Formula  Space group  Case  Functional  Remark  Result  expt.
Li5HF4  R-3m  +3% biaxial strain in the (0001) plane  HSE  -  volume 8.5 A^3/atom  -
Ta5Pd2  I4/mmm  +3.6% uniaxial strain along [100]  r²SCAN  -  lattice parameter c 21.99 Å; mass per unit volume 15.36 g cm⁻³; average nearest-neighbour interatomic distance 2.784 Å; minimum distance from Ta to its nearest neighbors 2.727 Å; longest Ta–neighbour distance in the first coordination sphere 3.404 Å; ⟨ε_⊥⟩ -1.388 %  -
CuTiF6 (copper(II) hexafluorotitanate)  I4/m, No. 87  -  HSE  -  calculated energy gap 3.87 eV  -
Pt3CuAl2  P3m1, No. 156  -  MACE-MPA-0 (machine-learned potential)  -  arithmetic mean of the Voigt and Reuss shear moduli 50.30 GPa; aggregate Young's modulus Y (VRH) 137.0 GPa; second-order elastic constant C11 212.8 GPa; second-order elastic constant C12 130.0 GPa; second-order elastic constant C13 125.2 GPa; second-order elastic constant C33 315.9 GPa  -
MnCo2Ni  I-4m2, No. 119  -  PET-OMat-S (machine-learned potential)  -  volume 10.4 A^3/atom  -
Ti15In6Bi2As  Fmmm, No. 69  -  OFR2  -  density of states N(E) averaged over approximately E_F ± 0.4 eV 0.892 states/eV per atom  -
roquesite (copper indium disulfide)  -  -  HSE  -  calculated direct gap E_g,dir 1.213 eV; median optical excitation energy 5.246 eV  band gap 1.54 eV (chalcopyrite)
CsMnBr3  P63/mmc  +1% biaxial strain in the (0001) plane  PBEsol+U  not the ground state; doubtful  hole effective mass (harmonic mean over directions) 0.967 m_e  -
Ti4Mo3  C2/m, No. 12  -1.5% biaxial strain in the (100) plane  GGA-PBEsol  -  density of states N(E) averaged over approximately E_F ± 0.2 eV 1.250 states/eV per atom; elastic strain energy 4.787 meV/atom; direction-averaged in-plane stress σ_ip (positive for tension) -3.082 GPa  -
21R-carborundum  -  at 4 GPa  r²SCAN  -  volume 10.1 A^3/atom  SiC (P3m1) at ambient pressure: volume 10.34 Å³/atom (diffraction)
SrLa2Se2F4  I4/mmm  -  PBEsol+D3  -  hole effective mass (harmonic mean over directions) 0.519 m_e  -
In6Te2Se3S  P3m1, No. 156  -  r²SCAN+D3(BJ)  -  min. optical phonon freq. at Γ (imag. as negative) 14.36 1/cm  -
TaMo7  Immm  -  r²SCAN  -  lattice parameter a 3.167 Å; unit-cell edge length b 4.478 Å; lattice parameter c 17.93 Å; mass per unit volume 11.14 g cm⁻³; average nearest-neighbour interatomic distance 2.719 Å  -
NiAg2CuO4  P2/m  +1% biaxial strain in the (001) plane, other dimensions held  GGA-PBEsol  doubtful  elastic strain energy 1.731 meV/atom; direction-averaged in-plane stress σ_ip (positive for tension) 2.863 GPa  -
LaYFe2CSi2  Cm  +1.2% uniaxial strain along [010]  r²SCAN+SOC  -  density of states N(E) averaged over approximately E_F ± 0.2 eV 0.423 states/eV per atom  -
KTaO3  Pm-3m  +1% biaxial strain in the (110) plane  r²SCAN-L  doubtful  hole effective mass (harmonic mean over directions) 1.575 m_e  -
Sc2Bi2Sb2Te9  Cm  -  r²SCAN+D3(BJ)  -  formation energy from the elements -0.61 eV atom⁻¹  -
Fr3RbCu4  Pmmm, No. 47  +1% biaxial strain in the (001) plane, other dimensions held  HSE  -  calculated energy gap 0.00 eV  -
L10 PtFe  P4/mmm  -  OFR2  not the ground state  magnetization M 0.00 μB per atom  net moment 1.7 μB/atom
In2Ge2S7  Fd-3m, No. 227  -  GAM  doubtful: it includes the strain energy of another functional's geometry  formation energy from the elements 0.06 eV atom⁻¹  -
Pt2AgS4  P2/m, No. 10  -  vdW-DF3-opt1  doubtful: it includes the strain energy of another functional's geometry  formation energy from the elements -0.43 eV atom⁻¹  -
Sr2CuF6  Cmce, No. 64  -  PBEsol+U  -  largest atomic spin magnetic moment 0.739 μB  -
Fe9Al2Ga  C2/m, No. 12  Immm order  HSE  -  calculated energy gap 0.00 eV  -
PdPtSe2O6  P-1, No. 2  -1% uniaxial strain along [001]  LDA  -  electron effective mass m* 1.47 m_e  -